Calculated properties

[MS2] Ge₄SnSiN₈ (Pm, monoclinic): calculated band gap = 2.1 eV
[SCC-DFTB (tight binding)] Ag (silver) (C2/m, monoclinic), (100) facet, 10.3 Å thick film: calculated band gap = 0.0 eV; vs lab value: bulk Ag (Fm-3m): band gap = 0 eV (a metal, no gap)
[LDA] gamma-molybdenum monocarbide, (112̄0) facet, 7.3 Å thick film: calculated band gap = 0.0 eV; vs lab value: bulk MoC (NaCl type, Fm-3m): band gap = 0 eV (a metal, no gap)
[revPBE] Pt2Mo-type VNi₂, (010) facet, 8.8 Å thick film: calculated band gap = 0.0 eV
[HSE06@PBE] Janus SnSSe (P3m1, trigonal), 2D slab, 5-layer slab: calculated band gap = 0.9 eV; vs lab value: SnSSe (alloy, P-3m1): band gap = 1.59 eV (nanostructure, diffuse reflectance)
[HSE06] SiAs₂O₇ (P2₁/c, monoclinic): calculated band gap = 4.3 eV
[HSEsol] Bi₃SbTe₆ (Cm, monoclinic), 2D slab, 2-layer slab: calculated band gap = 0.8 eV
[PBE] CuTe (Fm-3m): calculated band gap = 0.0 eV
[PBE] YSb (yttrium antimonide), slab cut parallel to the (001) plane, t ≈ 12 Å, outermost Y atoms replaced with Sc: calculated band gap = 0.0 eV
[PBE+D3(BJ)] tungsten molybdenum oxide (WMoO₄) (Cm, monoclinic), 2D slab, 3-layer slab: calculated band gap = 0.9 eV
[rev-vdW-DF2] platinum zinc oxide (PtZnO₂) (P4/nmm, tetragonal), 2D slab, 1-layer-thick film: calculated band gap = 0.7 eV
[HSE06] TiSiC₂ (P3m1, trigonal), (112̄0) facet, 8.0 Å thick film: calculated band gap = 1.4 eV
[r2SCAN] Cd-In compound Cd₃In (R3̄m, rhombohedral), (101̄0) facet, 3.9 Å thick film: calculated band gap = 0.0 eV
[r2SCAN] Si₃Ge (P4̄m2, tetragonal): calculated band gap = 0.5 eV
[PBE] Al₅PAs₄ (R3m, rhombohedral), (112̄0) facet, 6.0 Å thick film: calculated band gap = 0.4 eV
[HSE06] Hg₃SeTe₂ (P3m1, trigonal), (112̄0) facet, 6.8 Å thick film: calculated band gap = 1.4 eV